| formula | space group | case | method | remark | volume [Å³/atom] | lab value |
|---|---|---|---|---|---|---|
| C₄Ge₂Pb₅Sn | P1 | - | r²SCAN | - | 22.0 | - |
| Ti2Fe3P2 | R3m | - | PBEsol+U | - | 11.5 | - |
| Ge₄HfN₈Si | R3m | - | r²SCAN | - | 10.3 | - |
| Ag₂Cl₆S | C2/m | - | PET-MAD-S 1.6 (machine-learned potential) | - | 23.1 | - |
| Mo₂ReTe₈Ti | Pmm2 | - | rVV10 | - | 26.8 | - |
| GeMg₃O | Imma | - | GGA-PBEsol | - | 14.9 | - |
| As₂GeSn | Cm | - | r2SCAN+D3(BJ) | - | 25.6 | - |
| AgInS₃Zn | Cm | - | rev-vdW-DF2 | - | 22.9 | - |
| BePbSb₄SnZn | I-4 | - | r²SCAN | - | 30.4 | - |
| LaO₈V₂Y | I-4m2 | pressure: 3 GPa | GGA-PBEsol | - | 13.7 | - |
| AlGaN₂ | P4/nmm | - | GGA-PBEsol | - | 8.9 | - |
| L12 Ni₃Sn | - | - | SCAN+rVV10 | - | 12.3 | volume = 13.03 Å³/atom (diffraction) |
| CuIr₂Rh₂ | Cm | - | PET-OMat-S (machine-learned potential) | - | 13.8 | - |
| Cu2AlGa3O8 | R-3m | - | r²SCAN | doubtful: the cells may differ in a second way, such as a distortion that only some of them made, so their differences needn't come from the stated change | 10.1 | - |
| AgAu₂Ta₃ | C2/m | - | HSE | - | 17.3 | - |
| Cu2HgTiSe4 | I-42m | - | PET-OMat-S (machine-learned potential) | - | 24.0 | - |